Calculated properties

Q: What does LDA give for the (110) surface of LiRh2As in Fm-3m (8.3 Å film)?
A: The WF is 4.4 eV.

When bulk BeO (wurtzite, P63mc) is measured, the band gap is 10.6 eV.
Task: estimate the HSE06@PBE result for wurtzite beryllium oxide(10$\bar{1}$0) surface (slab thickness = 7.0 Å).
Answer: theoretical direct band gap 7.275 eV

Q: What does MEAM (force field) give for Mn$_3$Fe in Pm$\bar{3}$m?
A: The Θ$_D$ (elastic) is 352.2 K.

Task: estimate the PBE result for Ge$_3$Si in P$\bar{1}$.
Answer: a-axis length 4.024 Å, lattice parameter b 6.962 Å and c-axis lattice parameter 13.33 Å

Task: estimate the SCAN result for a neutral Li-on-Nb antisite in Li2TaNbO6 in R3 (40-atom cell, from the pure elements) (remark: doubtful: it includes the strain energy of another functional's geometry).
Answer: formation energy 13.6 eV

Task: estimate the PBEsol result for silver sulphide in Cmcm.
Answer: a-axis length 4.648 Å, lattice parameter b 6.945 Å and c-axis lattice parameter 7.206 Å

Task: estimate the LDA result for SnGe3 in R3m.
Answer: N(E) within ~0.2 eV of E$_F$ 0.059 states/eV per atom

Q: What does PBE0@PBE give for Cd$_2$HgSTe$_2$ in Imm2?
A: The theoretical direct band gap is 1.462 eV.

Q: What does PBEsol give for palladium silicide(10$\bar{1}$0) surface in P$\bar{6}$2m (slab thickness = 22.2 Å)?
A: The N(E) within ~0.2 eV of E$_F$ is 0.208 states/eV per atom.

Experimentally, VO2 (P42/mnm) has a volume of 9.77 Å³/atom (diffraction).
Q: What does PBEsol give for tetragonal rutile vanadium dioxide (remark: doubtful)?
A: The cell volume per atom is 10 Å³ per atom.

Task: estimate the r²SCAN result for trirutile-type lithium hexafluorotitanate(001) surface (slab thickness = 18.1 Å).
Answer: ionization potential (IP) 8.8 eV

Task: estimate the PBEsol+D3(BJ) result for hexagonal-diamond germanium(11$\bar{2}$0) surface (H-terminated 8.0 Å slab).
Answer: ionization potential (IP) 4.5 eV

Task: estimate the PET-OMat-S (machine-learned potential) result for Al$_2$PAs in Pmn2$_1$.
Answer: cell volume per atom 22 Å³ per atom

Q: What does r2SCANh give for antimony incorporated on the silicon sublattice (Sb$_\text{Si}$) in olivine-type Mn$_2$SiS$_4$ (on 1 of 4 sublattice sites) (remark: not the ground state)?
A: The theoretical largest gap near E$_F$ is 0.716 eV, the theoretical energy of the lowest unoccupied state relative to the highest occupied state is 0.000 eV, the net μ$_{spin}$ per cell is 39 μ_B and the largest local magnetic moment (spin contribution) is 4.501 μ_B.

Task: estimate the rev-vdW-DF2 result for arsenic incorporated on the selenium sublattice (As$_\text{Se}$) (site 2 of 3) in ZrPt$_2$Se$_6$ in P$\bar{3}$m1 (on 1 of 24 sublattice sites).
Answer: N(E) within ~0.4 eV of E$_F$ 0.234 states/eV per atom

Task: estimate the PBEsol result for Mg$_2$Ag in I4/mmm.
Answer: a-axis length 3.322 Å, c-axis lattice parameter 10.38 Å, crystallographic density D$_x$ 4.533 g/cm3, average nearest-neighbor distance 2.826 Å and min. internuclear distance 2.826 Å